Computed values

Cu2CdGeSSe3 (Cm), at 1 GPa / PBEsol / volume 21 Å^3/atom
La3Ni2 (Fmmm) / r2SCAN / volume 26 Å^3/atom
wurtzite zinc telluride (P63mc), +3% uniaxial strain along [0001] / r2SCAN / volume 29 Å^3/atom [observed: unstrained ZnTe (P63mc): volume 27.59 Å³/atom (diffraction)]
CuPt3 (P4/mmm) / MACE-MPA-0 (machine-learned potential) / volume 15 Å^3/atom
Cs2AuH (R-3m) / PBEsol / volume 37 Å^3/atom
beryllium oxide (P42/mnm), +1% biaxial strain in the (110) plane / Tersoff (force field) / volume 8 Å^3/atom [observed: unstrained BeO (P42/mnm): volume 6.97 Å³/atom (diffraction)]
Hf3Al2B4 (R32), -1.6% uniaxial strain along [1-100] / PET-OMAD-S (machine-learned potential) / volume 12 Å^3/atom
K3NbSe4 (I-43m) / PBEsol / volume 31 Å^3/atom
Si4GeC3 (P-43m), -1.6% biaxial strain in the (001) plane / PET-MAD-S 1.6 (machine-learned potential) / volume 12 Å^3/atom
InGa4PSb4 (R3m) / PBEsol / volume 28 Å^3/atom
CaHfNi2 (P4/mmm) / PBEsol / volume 17 Å^3/atom
niobium gallium carbide MAX phase, +1.6% biaxial strain in the (10-10) plane / r2SCAN / volume 15 Å^3/atom
Ru4CuAl5 (P-6m2) / PBEsol / volume 14 Å^3/atom
ZnHg7SSe7 (P3m1) / PET-MAD-S 1.6+D3(BJ) (machine-learned potential) / volume 28 Å^3/atom
D019 Ni3Sn, +2.4% uniaxial strain along [1-100] / HSEsol+SOC / volume 12 Å^3/atom [observed: unstrained Ni3Sn (P63/mmc): volume 12.89 Å³/atom (diffraction)]
As3AlN4 (R3m) / r²SCAN+D3(BJ) / volume 15 Å^3/atom